Q: What does DFT (PBEsol) give for CsLiTe (P-6m2)?
A: The ρ is 4.099 g/cc, the mean NN distance is 3.131 angstrom, the cell parameter a is 4.762 angstrom, the unit cell dimension c is 5.517 angstrom and the mean bond length between the Te site and its 3 nearest neighbours is 2.749 angstrom.

Q: What does r2SCAN meta-GGA give for NiTiSi4 (P4/mmm) (+1.6% biaxial strain in the (100) plane)?
A: The λ is 0.249 and the electronic mean free path ℓ at 300 K is 10.55 nm.

Q: What does DFT (PBEsol) give for TiAl3-type Pt3Ta?
A: The intrinsic resistivity at 300 K is 12.4 μΩ·cm.

Q: What does LDA (VWN) give for AuAgSn4 (P2/m)?
A: The mean density of states in a window of roughly ±0.2 eV centred on EF is 0.452 states/eV per atom.

Task: estimate the DFT-LDA result for PtNa2Br6 (R-3).
Answer: atomic volume 25.4 Å^3/atom

Q: What does DFT (PBEsol) give for AlBAs2 (R3m) (at 20 GPa) (remark: without LO-TO splitting)?
A: The highest phonon wavenumber at q = 0 (without LO–TO splitting) is 740 1/cm.

Q: What does HSE06 hybrid DFT give for TlAlPAs (Cm)?
A: The formation enthalpy is -0.26 eV atom⁻¹.

Task: estimate the PET-OMAD-S (machine-learned potential) result for Mo2AsP (Pmc21).
Answer: formation enthalpy -0.45 eV atom⁻¹

Q: What does LDA+SOC give for RuZn2Ge (P63/mmc)?
A: The mean density of states in a window of roughly ±0.2 eV centred on EF is 0.487 states/eV per atom.

Q: What does DFT-LDA give for InCdSbSe (R3m)?
A: The formation enthalpy is -0.29 eV atom⁻¹.

Q: What does HSE06 hybrid DFT give for HgCd4S4Te (Imm2) (-1% biaxial strain in the (001) plane)?
A: The cell parameter a is 4.233 angstrom, the b lattice parameter is 4.233 angstrom, the unit cell dimension c is 30.36 angstrom, the ρ is 5.532 g/cc, the mean NN distance is 2.583 angstrom and the minimum first-shell coordination distance d_min of S is 2.555 angstrom.

Q: What does PBEsol+D3(BJ) give for Te (P3121) (remark: doubtful: it relaxed to a cell whose proportions differ from the given one's by over 8%)?
A: The atomic volume is 30.9 Å^3/atom.
Experiment gives it a volume of 33.99 Å³/atom (diffraction).

Task: estimate the DFT-LDA result for MgZrRu4 (F-43m).
Answer: Hill-averaged Poisson ratio 0.401, vL (polycrystal) 5.610 km/s, speed of sound (shear waves, polycrystal) 2.282 km/s and elastic-constant Debye temperature TD 309.1 K

Q: What does r2SCAN meta-GGA give for Al4InAs4Sb (Imm2)?
A: The hole effective mass mh* harmonically averaged over directions is 0.241 m_0.

Q: What does SevenNet-l3i5 (machine-learned potential) give for NiLaCa2Sr (P4/mmm) (-0.75% biaxial strain in the (100) plane)?
A: The atomic volume is 36.2 Å^3/atom.

Q: What does DFT (PBEsol) give for CaBi (P63/mmc) (+1.6% biaxial strain in the (0001) plane, other dimensions held)?
A: The mean density of states in a window of roughly ±0.2 eV centred on EF is 0.346 states/eV per atom, the average band velocity magnitude at EF is 7.525 10⁵ m/s and the average of the two in-plane principal stresses (tension taken as positive) is 1.288 GPa.